Computed values

* cubic perovskite SrTaO3: rev-vdW-DF2 (remark: doubtful) DOS within ~0.2 eV of E_F 0.227 states/eV per atom
* Ru2Nb3N5 (R-3m), external pressure of 12 GPa: LDA DOS within ~0.2 eV of E_F 0.367 states/eV per atom
* ZrWN2 (P-3m1): LDA DOS within ~0.2 eV of E_F 0.285 states/eV per atom, mean magnitude of the group velocity on the Fermi surface 3.964 10⁵ m/s
* WTiO4 (Cmmm), shear strain of +3.38% between the [100] and [010] directions: PBEsol DOS within ~0.2 eV of E_F 0.583 states/eV per atom, strain-induced change in total energy 1.747 meV per atom, shear stress 1.539 GPa
* PtOS (P4/nmm), in the unit cell of ZrOS: PBEsol DOS within ~0.2 eV of E_F 0.625 states/eV per atom
* PdPtNi2O4 (C2/m): PBE DOS within ~0.2 eV of E_F 0.667 states/eV per atom
* MoPbS4 (Cmmm): PBEsol DOS within ~0.2 eV of E_F 0.454 states/eV per atom
* Ni4InBi (P-6m2), external pressure of 8 GPa: PBE DOS within ~0.2 eV of E_F 0.681 states/eV per atom
* NiAs-type MoN (P63/mmc), +1.5% biaxial strain in the (0001) plane: PBEsol DOS within ~0.2 eV of E_F 0.461 states/eV per atom, mean magnitude of the group velocity on the Fermi surface 6.904 10⁵ m/s, strain-induced change in total energy 8.978 meV per atom, average of the two in-plane principal stresses (tension taken as positive) 9.868 GPa
* HfP (P63/mmc), on the lattice of TiP: TPSS (remark: doubtful: the average over energy may be far from the value at the Fermi level itself, and can even change the other way) DOS within ~0.2 eV of E_F 0.197 states/eV per atom
* cubic SrNbO3, -1.5% biaxial strain parallel to (001): PBEsol DOS within ~0.2 eV of E_F 0.228 states/eV per atom, strain-induced change in total energy 7.585 meV per atom, average of the two in-plane principal stresses (tension taken as positive) -6.542 GPa
* TiCoCuAl (P4mm), -0.8% biaxial strain parallel to (001): vdW-DF-cx DOS within ~0.2 eV of E_F 0.678 states/eV per atom, mean magnitude of the group velocity on the Fermi surface 3.068 10⁵ m/s
* Cs2Ba3Sr3 (R3m), +2% uniaxial strain along [0001], other dimensions held: PBE+D4 DOS within ~0.2 eV of E_F 1.639 states/eV per atom
* CoNi2Si6 (P-3m1), +0.5% biaxial strain parallel to (0001): PBE DOS within ~0.2 eV of E_F 0.204 states/eV per atom, strain-induced change in total energy 0.678 meV per atom, average of the two in-plane principal stresses (tension taken as positive) 1.690 GPa
* Sn4Ge5C (R3m): PBE DOS within ~0.2 eV of E_F 0.193 states/eV per atom
* BiNiO3 (bismuth nickelate) (R3c): PBE DOS within ~0.2 eV of E_F 0.369 states/eV per atom, spin polarization near the Fermi level 3.39 %, maximum local spin moment 0.546 μB; vs observed: BiNiO3 (P-1): ordered moment = 1.76 μB (for Ni, 5 K, neutron powder diffraction)